| Crystal | Symmetry | System | Method | Remark | Result | lab value |
|---|---|---|---|---|---|---|
| ordered PbSe0.5Te0.5 | P4/mmm, #123 | - | DFT (r2SCAN) | - | ΔH_f -0.6 eV/atom | - |
| Hf2Zr2AuCu | C2/m | - | DFT-PBEsol | - | N(E) within ~0.2 eV of E_F 0.557 states/eV per atom | - |
| PbSe | Cmcm, #63 | - | hybrid DFT (HSE06) | - | calculated direct band gap 1.271 eV | PbSe (rocksalt, Fm-3m): smallest direct gap = 0.29 eV (300 K) |
| hexagonal CdS | - | - | DFT-PBEsol | - | CBM effective mass 0.12 m_e | electron mass = 0.21 m_e (hexagonal) |
| TiSnSi2O8 | C2, #5 | - | DFT-PBEsol | doubtful: the cells may differ in a second way, such as a distortion that only some of them made, so their differences needn't come from the stated change | CBM effective mass 1.05 m_e | - |
| Pd3Hg | Pm-3m | - | DFT-PBEsol | - | elastic tensor component C44 64.79 GPa; Voigt-Reuss-Hill Poisson ratio ν_VRH 0.392; longitudinal wave velocity of the polycrystalline aggregate 4.090 km s⁻¹; isotropic aggregate V_S 1.727 km s⁻¹; Θ_D (elastic) 232.1 K | - |
| InGa3N3As | P3m1, #156 | - | DFT (r2SCAN) | - | N(E) within ~0.2 eV of E_F 0.109 states/eV per atom | - |
| ordered Ba0.5Sr0.5TiO3 | Pm, #6 | +1.5% strain applied along the [100] axis | rigid-ion Morse (force field) | doubtful | strain energy 1.235 meV atom⁻¹; σ_uniaxial (tensile > 0) 2.082 GPa | - |
| TaWC2 | Pmm2, #25 | +2% isotropic strain within the (001) plane | revPBE | - | N(E) within ~0.2 eV of E_F 0.638 states/eV per atom; Fermi-surface average of v_F 3.616 10⁵ m/s | - |
| CdMnSe2 | R-3m, #166 | - | DFT-PBEsol | - | cell volume per atom 21 A^3/atom | - |
| TiNb2CN2 | I4mm, #107 | [001]–[100] shear strain: +4.5% | WC | - | N(E) within ~0.2 eV of E_F 0.409 states/eV per atom | - |
| L11 NiCu | R-3m | at 3 GPa | DFT-PBEsol | without LO-TO splitting | highest Γ-point phonon frequency 308 cm⁻¹ | - |
| ordered Mo0.5W0.5 | Cmmm, #65 | - | DFT-PBE | - | lowest optical phonon frequency at Γ (imaginary shown as negative) 138.6 cm⁻¹ | - |
| W3VSSe7 | P3m1, #156 | - | PBE+D3(BJ) | - | N(E) within ~0.4 eV of E_F 0.169 states/eV per atom; spin polarization ratio near the Fermi energy -20.46 %; largest atomic spin magnetic moment 0.821 μB | - |
| ordered Sn0.5625Si0.4375 | Cm, #8 | +3.6% (001) biaxial strain, out-of-plane dimension fixed | B3LYP | - | calculated direct band gap 0.549 eV | - |
| ZrO2 | Fm-3m, #225 | constrained to the CeO2 lattice | DFT-PBEsol | - | calculated direct band gap 2.978 eV | unstrained ZrO2 (monoclinic, P21/c): smallest direct gap = 5.3 eV (electron energy loss spectroscopy) |